First-principles data

Calculations on tetragonal Ba2WCuO6 [I4/mmm] (ε_biax = -1% in the (001) plane) with PBEsol yield a V/N of 13.2 Å^3/atom. In the lab, unstrained Ba2WCuO6 (I4/m) shows a volume of 13.37 Å³/atom (diffraction).

With LDA, we obtain for monoclinic SnGe5S6 [P2/m] (remark: doubtful: it includes the strain energy of another functional's geometry) a ΔEf of -0.42 eV atom⁻¹.

Calculations on CsAcS2 [P63/mmc] with r2SCAN yield a ΔEf of -2.18 eV atom⁻¹.

Calculations on rhombohedral CuGaSi2O6 [R3] (under 20 GPa) with HSE06 yield a conduction-band effective mass of 0.40 m₀.

With PBEsol, we obtain for tetragonal Au4Zn2Al [I4/mmm] a D(E) averaged from about 0.2 eV below to about 0.2 eV above EF of 0.291 states/eV per atom.

Calculations on trigonal W2MoS5Te [P3m1] with HSE06+D3(BJ) yield a conduction-band effective mass of 0.37 m₀.

With vdW-DF2, we obtain for LiMgLa2Ru2Si4 [C222] (+3% biaxial strain in the (001) plane) a D(E) averaged from about 0.2 eV below to about 0.2 eV above EF of 0.868 states/eV per atom, a strain-induced change in total energy of 13.42 meV/atom and a mean in-plane normal stress in the tension-positive convention of 3.386 GPa.

Calculations on trigonal Cu2FeAlO4 [P-3m1] (ε_biax = +2% in the (10-10) plane) with HSE06 yield a maximum local spin moment of 1.030 Bohr magnetons.

Calculations on tetragonal Zr4Mo3 [I4/mmm] with PET-OMat-S (machine-learned potential) yield a V/N of 19.5 Å^3/atom.

With PET-OMat-S (machine-learned potential), we obtain for tetragonal PrRhNiGeSb [P4/nmm] (remark: without LO-TO splitting) a highest-frequency Γ mode without LO–TO splitting of 248 cm⁻¹.

With optPBE-vdW, we obtain for triclinic C4H4BI3N2 [P-1] a conduction-band effective mass of 3.32 m₀.

With MACE-MPA-0+D3(BJ) (machine-learned potential), we obtain for tetragonal CHN [I4mm] (remark: doubtful: it relaxed to a cell whose proportions differ from the given one's by over 8%) a V/N of 11.3 Å^3/atom.